Simulation summary

* Zr, (0001) film, thickness ≈ 8 Å, Ta substituted for the outermost Zr: PBE mean distance to the nearest neighbour 2.817 Å, height between the outermost atoms 5.438 Å, distance from a replaced site to the nearest atom of the rest of the film 2.719 Å
* monoclinic TiSn2S6 [C2/m], sheet, 1 layer thick: PBE+D3(BJ) cleavage energy 0.4 J/m²
* LiO4I [I41/a], sheet, 1 layer: PBEsol+D3 hole mass (harmonic mean over directions) 2.497 m_e
* BP, (110) film, about 10 Å thick, with As for the outermost P: HSE06@PBE electron affinity 4.3 eV
* SnO [Pmn21], sheet, 3 layers: LDA electron effective mass 0.32 electron masses
* C15 HfNi2 [Fd-3m]: r2SCAN density of states within about 0.4 eV of the Fermi level 0.657 states/eV per atom
* orthorhombic PbGeSSe [Pmn21], (100) slab, film 8.0 angstroms in thickness: HSE06@PBE theoretical band gap 1.4 eV
* hexagonal GaSe [P-6m2]: HSE03 theoretical widest gap near the Fermi level 1.480 eV, theoretical gap between filled and empty levels 1.480 eV; vs measured: band gap 2.0 eV (300 K)
* tetragonal Cs2PbSnBrCl5 [I4mm]: r2SCAN formation energy -1.7 eV per atom
* alpha-CsCl [Pm-3m]: PBEsol lattice constant a 4.071 Å, density 4.143 g/cm³, mean distance to the nearest neighbour 3.526 Å, shortest distance between two atoms 3.526 Å; vs measured: a = 4.118 Å (CsCl type), density 3.988 g/cm³ (CsCl type)
* rhombohedral Zn3NiTiSiO8 [R3m]: PBE (remark: doubtful: it includes the strain energy of another functional's geometry) energy of mixing from Ni4TiSiO8 and Zn4TiSiO8 in the F-43m structure 0.154 meV/atom
* trigonal CoNiTe4 [P-3m1], (10-10) slab, film 13.3 angstroms in thickness: LDA (remark: doubtful: it includes the strain energy of another functional's geometry) surface energy 0.8 J/m²
* AlB3P4 [P-43m]: PBEsol birefringence (extraordinary less ordinary index) 0.000
* tetragonal Ta2Co [I4/mcm], (101) slab, film 5.7 angstroms in thickness: EAM (force field) surface energy 2.3 J/m²
* triclinic Mg4SnGeSi2N8 [P1], neutral Si vacancy (V_Si) (site 1 of 2), vs. pure elements, 32 atoms/cell: r2SCAN+rVV10 (remark: doubtful: it includes the strain energy of another functional's geometry) formation energy 11.2 eV
* orthorhombic Sr4PdPb [Pmn21], (100) slab, film 10.7 angstroms in thickness: PBE surface energy 0.4 J/m²
* pseudobrookite-type Ti3O5, (001) slab, film 4.9 angstroms in thickness: LDA surface energy 1.2 J/m²
* monoclinic Ni2P2As3F3 [Cm]: LDA theoretical band gap 0.0 eV
* ferroelectric LiNbO3 [R3c], (11-20) slab, film 7.7 angstroms in thickness: PET-MAD-S 1.6 (machine-learned potential) surface energy 1.3 J/m²
* orthorhombic PdAuSn8 [C222]: revPBE density of states within about 0.2 eV of the Fermi level 0.379 states/eV per atom
* tetragonal Mg4Sb2O [I4/mmm], (001) slab, film 21.6 angstroms in thickness: r2SCAN ionization energy 4.4 eV
* monoclinic ordered In0.5Ga0.5Sb [C2]: PBE (remark: doubtful: it includes the strain energy of another functional's geometry) formation energy -0.1 eV per atom
* In2GaAs2Sb [Imm2], (100) surface, 8.6 Å film: r2SCAN ionization energy 5.1 eV
* FeCl3, Zr substituting for Fe (Zr_Fe) in a sheet, on 1 of 8 sublattice sites: HSE06 (remark: doubtful) theoretical widest gap near the Fermi level 0.808 eV
* trigonal Mg2CdZnO4 [P3m1]: SevenNet-l3i5 (machine-learned potential) volume 13 Å³ per atom
* fluorite-type PtAl2 [Fm-3m], neutral Al-on-Pt antisite, 24-atom cell, Al-rich: PET-OMat-S (machine-learned potential) formation energy 0.0 eV
* monoclinic ZrTiGe2Si2 [C2]: PBEsol formation energy -0.6 eV per atom
* tetragonal ordered InAs0.5Sb0.5 [P-4m2], Hg substituting for In (Hg_In), on 1 of 16 sublattice sites: PBE theoretical gap between filled and empty levels 0.000 eV
* rutile ZnF2, (110) slab, film 13.3 angstroms in thickness: WC ionization energy 8.4 eV
* tetragonal SrFe2As2 [I4/mmm], (101) slab, film 11.3 angstroms in thickness: LDA (remark: doubtful) density of states within about 0.2 eV of the Fermi level 1.133 states/eV per atom
* monoclinic ordered Al1.5Ga0.5O3 [Cm], neutral O vacancy (V_O) (site 5 of 6), vs. pure elements, 40 atoms/cell: PBEsol (remark: doubtful: it includes the strain energy of another functional's geometry) formation energy 6.6 eV
* monoclinic In5GaAl4As2Sb8 [C2]: r2SCAN electron effective mass 0.05 electron masses